| compound | space group | system | functional | remark | result | expt. |
|---|---|---|---|---|---|---|
| TiSiO4 (titanium orthosilicate) | P21, no. 4 | at the lattice parameters of SiGeO4 | B1WC | - | calculated energy gap 5.3 eV | - |
| C10H18Br2N4S2Sn | P-1 | - | r²SCAN+D3(BJ)-ATM | - | mean atomic volume 11 Å³/atom | volume = 11.75 Å³/atom (293 K, diffraction) |
| Zn8Te3Se5 | Cm | - | rVV10 | - | unit cell dimension a 14.27 Å; b lattice parameter 8.396 Å; lattice constant c 8.434 Å; density 5.241 g/cc; average nearest-neighbour interatomic distance 2.532 Å; conventional-cell β 125.3 deg | - |
| CuCo2Zr3 | Cmmm, no. 65 | - | SevenNet-l3i5 (machine-learned potential) | without LO-TO splitting | highest-frequency Γ mode without LO–TO splitting 184 cm-1 | - |
| CdHgSTe | P3m1 | +0.5% biaxial strain in the (11-20) plane | DFT-r2SCAN | - | energy difference ΔE with respect to the unstrained lattice 0.229 meV per atom; mean biaxial stress (tension positive) 0.326 GPa | - |
| LaPtAuPb2 | P4/nmm | - | PET-MAD-S 1.6 (machine-learned potential) | without LO-TO splitting | highest-frequency Γ mode without LO–TO splitting 162 cm-1 | - |
| MoW5Nb | Fmm2, no. 42 | (001) plane strained biaxially by +1.5% | PET-MAD-S 1.6 (machine-learned potential) | - | energy difference ΔE with respect to the unstrained lattice 8.379 meV per atom; mean biaxial stress (tension positive) 5.421 GPa | - |
| TiCu2Sr2Se5 | C2/m, no. 12 | - | DFT-PBEsol | - | formation energy from the elements -1.2 eV per atom | - |
| PdV5 | C2/m, no. 12 | - | MEAM (force field) | doubtful: it relaxed to a cell whose proportions differ from the given one's by over 8%; without LO-TO splitting | highest-frequency Γ mode without LO–TO splitting 261 cm-1 | - |
| ε-Ti2N | P42/mnm | -4.5% uniaxial strain along [001] | DFT-PBEsol | - | calculated energy gap 0.0 eV | - |
| PtRhScLi | F-43m, no. 216 | - | OFR2 | - | calculated energy gap 0.0 eV | - |
| PbPt5Ge | P4/mmm, no. 123 | - | DFT (LDA) | - | min. optical phonon freq. at Γ (imag. as negative) 67.06 cm-1 | - |